At the r2SCAN level, BeMg3SeTeS2 (Cm) (uniaxial strain ε = -1.6% along [010]) (remark: without LO-TO splitting) shows a highest-frequency Γ mode without LO–TO splitting of 489 cm^-1.
According to HSE06, P2O2Se (I4/mmm) (remark: without LO-TO splitting) has a highest-frequency Γ mode without LO–TO splitting of 507 cm^-1.
According to SevenNet-0 (machine-learned potential), ScRhNi2 (P4/mmm) (on the lattice of ScRhPt2) (remark: without LO-TO splitting) has a highest-frequency Γ mode without LO–TO splitting of 176 cm^-1.
According to PBEsol, ScW5 (Cmmm) (remark: without LO-TO splitting) has a highest-frequency Γ mode without LO–TO splitting of 299 cm^-1.
At the PBEsol level, In2SnS (R-3m) (remark: without LO-TO splitting) shows a highest-frequency Γ mode without LO–TO splitting of 137 cm^-1.
According to PBEsol, Pt2CoAl3 (P4/mmm) (uniaxial strain ε = -1.5% along [110]) (remark: without LO-TO splitting) has a highest-frequency Γ mode without LO–TO splitting of 362 cm^-1.
According to CHGNet 0.3.0 (machine-learned potential), InGaPAs (R3m) (-4.5% biaxial strain in (0001), no Poisson relaxation) (remark: without LO-TO splitting) has a highest-frequency Γ mode without LO–TO splitting of 323 cm^-1.
At the PBEsol level, ZnBi2TiO6 (R3) (remark: doubtful: two programs disagree under PBEsol; without LO-TO splitting) shows a highest-frequency Γ mode without LO–TO splitting of 673 cm^-1.
According to PBEsol, α-ThSi2-type lanthanum disilicide (remark: without LO-TO splitting) has a highest-frequency Γ mode without LO–TO splitting of 420 cm^-1.
According to PBEsol, In2Ga3AlN6 (P3m1) (remark: without LO-TO splitting) has a highest-frequency Γ mode without LO–TO splitting of 780 cm^-1.
At the PBEsol level, Ni2Ga2Pb (P-3m1) (remark: without LO-TO splitting) shows a highest-frequency Γ mode without LO–TO splitting of 262 cm^-1.
According to PBEsol, SiGe (P3m1) (under 3 GPa) (remark: without LO-TO splitting) has a highest-frequency Γ mode without LO–TO splitting of 420 cm^-1. As measured, Si0.5Ge0.5 (diamond-type random alloy, Fd-3m) has a highest zone-centre phonon of 490 cm⁻¹ (film, 300 K, Raman scattering).